{"formula": "WGeSi2O8", "sg": "Pmmm", "xc": "r2SCAN meta-GGA", "density [g/cm³]": 6.649, "mean distance to the nearest neighbour [Å]": 1.817, "lattice constant a [Å]": 2.732, "lattice constant b [Å]": 6.236, "lattice constant c [Å]": 6.460, "mean distance from the W site to its 6 nearest neighbours [Å]": 1.989}
{"formula": "HfSnO4", "sg": "Cmmm", "xc": "GW (G0W0@PBE)", "theoretical smallest direct gap [eV]": 4.059}
{"formula": "Pb3GeSSe2Te", "case": "2D form", "xc": "PBE+rVV10L", "remark": "doubtful", "electron affinity [eV]": 3.53}
{"formula": "monoclinic LiBO2", "case": "uniaxial strain ∥ [001]: -2.25%, transverse dimensions constant", "expt.": "unstrained LiBO2 (P21/c): optical gap 7.56 eV (vacuum-UV transmission cutoff)", "xc": "HSE06@PBE", "theoretical smallest direct gap [eV]": 7.582}
{"formula": "hcp Ru", "sg": "P6_3/mmc", "case": "(0001) in-plane biaxial strain of +2%, no out-of-plane cell relaxation", "xc": "CHGNet 0.3.0 (machine-learned potential)", "lowest optical phonon at the zone centre (negative if imaginary) [cm⁻¹]": 105.5}
{"formula": "rock-salt CdS", "sg": "Fm-3m", "case": "+1.5% biaxial strain in the (001) plane", "expt.": "CdS (F-43m): highest zone-centre phonon 246 cm⁻¹ (film, 4.1 nm, 100 K, in situ resonant Raman)", "xc": "MACE-MPA-0 (machine-learned potential)", "remark": "without LO-TO splitting", "top optical phonon [cm-1]": 152}
{"formula": "Co2CO", "sg": "P-6m2", "xc": "SevenNet-0 (machine-learned potential)", "volume [Å³/atom]": 8.8}
{"formula": "ReSSe", "sg": "R3m", "xc": "r²SCAN+D3(BJ)", "energy of formation [eV/atom]": -0.27}
{"formula": "TiNbAlC", "sg": "P-6m2", "case": "-0.8% isotropic strain within the (0001) plane", "xc": "DFT-LDA", "volume [Å³/atom]": 13.5}
{"formula": "Ba2LiOsO6", "sg": "Fm-3m", "case": "+1.5% isotropic strain within the (111) plane", "xc": "PET-OMat-S (machine-learned potential)", "energy relative to the unstrained cell [meV/atom]": 3.152, "mean in-plane stress, positive in tension [GPa]": 2.426}
{"formula": "ZrSi5C3Ge3", "sg": "P3m1", "xc": "SevenNet-0 (machine-learned potential)", "remark": "without LO-TO splitting", "top optical phonon [cm-1]": 805}
{"formula": "Ga2AlAs3", "sg": "P3m1", "case": "+0.8% isotropic strain within the (0001) plane", "xc": "HSE06 hybrid DFT", "theoretical band gap [eV]": 1.44}
{"formula": "AlRuO3", "sg": "Pm-3m", "xc": "revPBE", "remark": "not the ground state", "spin polarisation near the Fermi level [%]": 10.71, "shear modulus (Hill average) [GPa]": 84.41, "Young's modulus (Hill average) [GPa]": 217.3, "elastic constant C11 [GPa]": 283.0, "elastic constant C12 [GPa]": 113.8, "elastic constant C44 [GPa]": 84.28}
{"formula": "HfZr2SiO8", "sg": "Pmmm", "xc": "rSCAN", "remark": "doubtful: it includes the strain energy of another functional's geometry", "energy of formation [eV/atom]": -3.39}
{"formula": "V2NbN3", "sg": "P-6m2", "xc": "DFT-LDA", "remark": "doubtful: it includes the strain energy of another functional's geometry", "energy of formation [eV/atom]": -1.52}
{"formula": "TaSbO5", "sg": "Pm", "xc": "DFT (PBE)", "remark": "without LO-TO splitting", "top optical phonon [cm-1]": 859}
{"formula": "LaTeCl", "sg": "P4/nmm", "case": "-2.4% uniaxial strain along [110]", "xc": "PET-OMat-S (machine-learned potential)", "volume [Å³/atom]": 28.4}
{"formula": "Zn6MoWN8", "sg": "Pm", "case": "+1.5% isotropic strain within the (010) plane", "xc": "DFT (PBEsol)", "theoretical smallest direct gap [eV]": 2.465}
{"formula": "ordered Ge0.125Si0.875", "sg": "Amm2", "case": "+0.5% uniaxial strain parallel to [001]", "xc": "CHGNet 0.3.0 (machine-learned potential)", "lowest optical phonon at the zone centre (negative if imaginary) [cm⁻¹]": 96.01}
{"formula": "Ba3Mn2O8", "sg": "R-3m", "case": "+1% uniaxial strain parallel to [0001]", "expt.": "unstrained Ba3Mn2O8 (R-3m): density 5.25 g/cm³; unstrained Ba3Mn2O8 (rhombohedral (hexagonal setting), R-3m): a = 5.711, c = 21.444 Å (powder, 300 K, hexagonal setting, diffraction)", "xc": "DFT (PBEsol)", "lattice constant a [Å]": 5.640, "lattice constant c [Å]": 21.46, "density [g/cm³]": 5.476, "mean distance to the nearest neighbour [Å]": 1.911, "shortest distance from Mn to its first shell of neighbours [Å]": 1.677, "longest distance from Mn to its first shell of neighbours [Å]": 1.698}
{"formula": "MnP-type NiSi", "case": "shear strain of +3.38% between the [100] and [010] directions", "expt.": "unstrained NiSi (Pnma): band gap 0 eV (metallic, no gap)", "xc": "r2SCAN meta-GGA", "theoretical band gap [eV]": 0.00}
{"formula": "LaCrO3", "sg": "Pnma", "case": "on the lattice of YCrO3", "xc": "DFT (PBE)", "remark": "without LO-TO splitting", "top optical phonon [cm-1]": 740}
{"formula": "Fe3CoB4", "sg": "Pm", "xc": "PET-OMat-S (machine-learned potential)", "lowest optical phonon at the zone centre (negative if imaginary) [cm⁻¹]": 196.1}
{"formula": "TaNbN2", "sg": "Pmm2", "xc": "DFT (PBEsol)", "density of states within about 0.2 eV of the Fermi level [states/eV per atom]": 0.067}